Calculated properties

## ReBe3 [Pm-3m]
r2SCAN meta-GGA results
volume: 9.6 Å³ per atom

## Sc3ZnC [Pm-3m]
r2SCAN meta-GGA results
integrated solar absorptance A_sol of an optically flat surface: 55 %
plasmonic figure of merit −ε′/ε″ at 633 nm: 0.00
reflectance R at λ = 633 nm: 40 %

## HfZnAl2 [P4/mmm]
r2SCAN meta-GGA results
r2SCAN square-wire resistivity ρ (w = 8 nm, T = 300 K): 23.4 μΩ·cm

## YCd3 [Cmcm]
r2SCAN meta-GGA results
mass density: 7.58 g/cm3
energy relative to competing phases: -20 meV atom⁻¹
cohesive energy: 2.16 eV atom⁻¹
total DOS at the Fermi energy: 0.44 per eV per atom

## C16 Zr2Rh
linear response in PBEsol results
electron-phonon mass enhancement parameter λ: 1.62

## Mg2Hg [Pmma]
r2SCAN meta-GGA results
volume: 21.0 Å³ per atom
experimental value: Mg2Hg (Pnma): volume = 21.05 Å³/atom (diffraction)

## OsGa3 [P42/mnm]
r2SCAN meta-GGA results
magnetic moment: 0.00 μB per atom

## Tl3NbO4 [Imm2]
HSE06 hybrid DFT results
theoretical minimum direct band gap: 3.82 eV
theoretical band gap in the presence of spin-orbit coupling: 3.22 eV

## BiPaO4 [P4/mmm]
r2SCAN meta-GGA results
electronic dielectric constant: 6.42
lowest optical phonon frequency at Γ: 80 1/cm
frequency of the highest optical mode at the Γ point (LO–TO splitting included): 584 1/cm
mean infrared-active phonon frequency: 155 1/cm

## KZnScTe3 [Cmmm]
r2SCAN, of the electrons alone, at long wavelengths results
refraction index: 2.641
optical anisotropy Δn: 0.605

## ZnGaSiAs3 [Cm]
r2SCAN+rVV10 results
conduction-band density of states effective mass: 0.47 m_0
smallest principal value of the conduction-band effective mass tensor: 0.12 m_0
m*e along the heaviest axis: 0.70 m_0
splitting between the lowest and next conduction bands at the conduction band minimum: 0.97 eV
hole density-of-states effective mass: 0.78 m_0
lowest hole effective mass in any crystal direction: 0.11 m_0

## ScAlMoO6 [Pbcn]
r2SCAN+U results
modulus of rigidity (G): 82 GPa
elastic modulus: 216 GPa

## SrCu4P2 [R-3m], element: Cu
r2SCAN meta-GGA results
average Cu 2p3/2 screening shift: 0.30 eV

## cubic CsGeI3 [Pm-3m]
r2SCAN+rVV10 results
formation energy per atom: -0.92 eV atom⁻¹

## AcOBr [P4/nmm]
r2SCAN+rVV10 results
remark: without LO-TO splitting
maximum zone-center phonon frequency (no LO-TO splitting): 432 1/cm

## PtZn4Tl6S4 [P3m1]
r2SCAN, from the optical spectrum results
plasma frequency of the conduction electrons: 3.41 eV

## YRuRhB2 [Fdd2]
DFT (PBE) results
lowest Drude plasma frequency in any crystal direction: 2.66 eV
plasma frequency maximized over polarization directions: 3.82 eV
RMS Fermi velocity vF,rms: 4.75 10⁵ m/s
ρ × λ: 23.2 10⁻¹⁶ Ω m²
minimum ρλ over the transport axes: 17.4 10⁻¹⁶ Ω m²
resistivity times electron mean free path along the axis where the product is largest: 34.0 10⁻¹⁶ Ω m²

## KAsH2 [P2_1/m]
G0W0 with spin-orbit coupling results
theoretical E_gap: 4.08 eV

## Ba2Pd2Tl [Immm]
r2SCAN+rVV10 results
volume: 27.9 Å³ per atom

## RbZnSb3O6 [P3]
r2SCAN meta-GGA results
mass density: 4.45 g/cm3
energy relative to competing phases: 160 meV atom⁻¹
cohesive energy: 3.84 eV atom⁻¹

## BaTl4Pb4 [I4/mmm]
r2SCAN+rVV10 results
formation energy per atom: -0.17 eV atom⁻¹

## B2 YbAg
PBEsol, Reuss's bound at 300 K results
BR (300 K, PBEsol): 51.9 GPa

## anatase-type SnO2 [I4_1/amd]
r2SCAN meta-GGA results
magnetic moment: 0.00 μB per atom

## Zr2P3S [P4mm]
DFT (PBEsol) results
volume: 16.4 Å³ per atom